Computed values

Sn₄CuNi (P4/mmm)
functional: PBEsol+DMFT
largest lasting moment of a d shell in the paramagnet: 0.040 μB
largest instantaneous moment of a d shell: 0.951 μB
mass enhancement of the quasiparticles: 1.075

MoZrN₂ (P6̄)
functional: DFT (r2SCAN)
volume: 11.7 Å³ per atom

thortveitite-type In2Ge2O7 (C2/m)
functional: MACE-MPA-0 (machine-learned potential)
volume: 13.5 Å³ per atom
observed: volume = 12.73 Å³/atom (300 K, diffraction)

monoclinic silicon arsenide
functional: rev-vdW-DF2
volume: 23.0 Å³ per atom

Al₂WTi₃ (P4/mmm)
functional: HSE12s
density of states within about 0.4 eV of the Fermi level: 0.452 states/eV per atom

tin diselenide (C222₁)
functional: DFT (r2SCAN)
lowest optical phonon at the zone centre (negative if imaginary): -27.64 cm⁻¹
mean electronic relative permittivity: 6.388
long-wavelength refractive index (mean over directions): 2.527
observed: SnSe2 (P-3m1): electronic permittivity = 9.4 (along c), refractive index = 3.26 (in the basal plane)

ordered Ge₀.₅Si₀.₅O₂ (I4₁md)
functional: PET-OMat-S+D3(BJ) (machine-learned potential)
mean lattice thermal conductivity at 300 K: 28.47 W/(m K)
lattice thermal conductivity across the c axis at 300 K: 24.47 W/(m K)
lattice thermal conductivity along the c axis at 300 K: 36.48 W/(m K)
mean lattice thermal conductivity at 300 K with a single isotope of each element: 29.44 W/(m K)

NiNb (P4/mmm)
functional: SOGGA11
computed band gap: 0.00 eV

Be2ZnCdSe4 (I-4)
functional: HISS
volume: 20.8 Å³ per atom

Ti₃W₆AlTa₂ (Imm2)
functional: DFT (r2SCAN)
formation energy: -0.04 eV per atom

Ga5P3Sb2 (Imm2)
functional: hybrid DFT (HSE06)
computed band gap: 0.94 eV

RuW₂Ta (Pm)
functional: DFT (r2SCAN)
electron-phonon coupling constant λ: 0.953
electrons' mean free path at 300 K: 3.154 nm

CdPb₃S₄ (C2/m)
functional: hybrid DFT (HSE06)
mean distance from the S site to its 6 nearest neighbours: 2.928 Å

InAg₄Y₃Te₈ (C2/m)
functional: M05
computed band gap: 1.24 eV

Cr₂Nb (I4₁/amd)
functional: PET-OMat-S (machine-learned potential)
highest zone-centre vibration of the computed cell: 390.3 cm⁻¹

ordered CaSe₀.₂S₀.₆Te₀.₂ (Cm), lattice fixed to that of Sr₅SeS₃Te
functional: LMBJ
computed band gap: 3.10 eV

Hf₂GeN (P6₃/mmc), lattice fixed to that of Ti₂GeN
functional: hybrid DFT (HSE06)
computed band gap: 0.00 eV

kesterite-type CZTSe, at p = 6 GPa
functional: PET-OMAD-S (machine-learned potential)
volume: 20.9 Å³ per atom
observed: Cu2ZnSnSe4 (I-42m) at ambient pressure: volume = 22.93 Å³/atom (diffraction)

AsNO (P3₂)
functional: r²SCAN+D3(BJ)
remark: doubtful: it includes the strain energy of another functional's geometry
formation energy: -0.22 eV per atom

ordered LiGaS₀.₅Se₁.₅ (C2)
functional: HSEsol
computed band gap: 3.40 eV

Ga2Al3N5 (Imm2), at 10 GPa
functional: M06-SX
computed band gap: 4.80 eV
observed: Ga2Al3N5 (alloy, P63mc): band gap = 5.0 eV (film, 10 K, band-edge photoluminescence peak)

InAg₂Au (I4/mmm)
functional: DFT (PBEsol)
remark: without LO-TO splitting
highest zone-center phonon frequency: 151 cm⁻¹

Al₆BAs₇ (R3m)
functional: optB86b-vdW
computed smallest direct gap: 0.394 eV

RhIrW₂ (Cmmm)
functional: BLYP
computed band gap: 0.00 eV